B2 CsBr was studied in r²SCAN, where its bulk modulus B_0 equals 16 GPa. Measurements on it find a bulk modulus of 15.93 GPa (cesium chloride, single crystal, from stiffness constants). Al was studied in GGA-PBE, where its density of electronic states g(E) within roughly 0.2 eV on either side of the Fermi level equals 0.409 states/eV per atom, its Fermi velocity averaged over the Fermi surface equals 14.19 10⁵ m/s, its orientationally averaged unscreened plasma frequency equals 12.49 eV and its orientationally averaged ρλ figure of merit equals 4.989 10⁻¹⁶ Ω m². When Al (Fm-3m) is measured, the plasma energy is 14.76 eV (Drude fit to measurements, epsilon infinity taken as 1) and the product of resistivity and mean free path is 7.6 10⁻¹⁶ Ω m² (single crystal, by Fuchs' model, residual resistivity against thickness). Within HSE06@PBE, cubic BAs in F-43m (at 7.5 GPa) is found to have a calculated energy band gap of 1.78 eV. In experiments on BAs (zincblende, F-43m) at ambient pressure, the band gap is 1.82 eV. delafossite LaCuO2 (at 16 GPa) was studied in GGA-PBEsol (remark: without LO-TO splitting), where its top zone-centre optical mode equals 736 cm^-1. Experimentally, LaCuO2 (3-layer polytype, R-3m) at ambient pressure has a highest zone-centre phonon of 652 cm⁻¹ (powder, Raman). ordered NaBr0.5Cl0.5 in P4/mmm was studied in PET-OMAD-S (machine-learned potential), where its v_t (polycrystal) equals 2.214 km/s and its θ_D^el equals 253.1 K. B11 ZrAg in P4/nmm was studied in GGA-PBEsol, where its density equals 8.531 g/cm3, its nearest-neighbor distance averaged over all atoms equals 2.878 Å, its cell length a equals 3.445 Å, its unit cell dimension c equals 6.530 Å and its average nearest-neighbor distance at the 12-coordinate Zr site equals 3.112 Å. Experiment gives ZrAg (P4/nmm) a = 3.47 Å (TiCu type (B11)). Within GGA-PBE, δ′-LiAl3 in Pm-3m is found to have a density of electronic states g(E) within roughly 0.2 eV on either side of the Fermi level of 0.326 states/eV per atom, a Fermi velocity averaged over the Fermi surface of 11.54 10⁵ m/s, a modulus of rigidity (Hill average) of 41.29 GPa, a Young's modulus E in the Hill approximation of 102.0 GPa, an elastic stiffness constant C11 of 123.3 GPa and an elastic stiffness constant C12 of 34.69 GPa. Within LDA, B2PSb in P-4m2 (at 4 GPa) is found to have an atomic volume of 13.7 Å³/atom. rock salt ScSe in Fm-3m was studied in GGA-PBEsol, where its θ_D^el equals 355.2 K. β-cristobalite SiO2 in I-42d (+2.25% biaxial strain in the (001) plane) was studied in BKS (force field) (remark: doubtful), where its E_strained − E_unstrained equals 7.216 meV atom⁻¹ and its mean in-plane stress (negative in compression) equals 3.018 GPa. HfAu2Ga in Fm-3m was studied in LDA, where its atomic volume equals 17.0 Å³/atom. Within GGA-PBEsol, rock salt CaSe in Fm-3m (at 3 GPa) is found to have an average electron effective mass of 0.35 m_0.